Computed values

When hcp tantalum in P6₃/mmc, #194 is calculated with EAM (force field), the volume is 18.4 Å^3/atom. Experiment gives Ta (P-421m) a volume of 18.41 Å³/atom (diffraction).

We ran DFT-PBEsol on fcc cobalt and found that its volume is 10.4 Å^3/atom. Experimentally, Co (Fm-3m) has a volume of 11.17 Å³/atom (diffraction).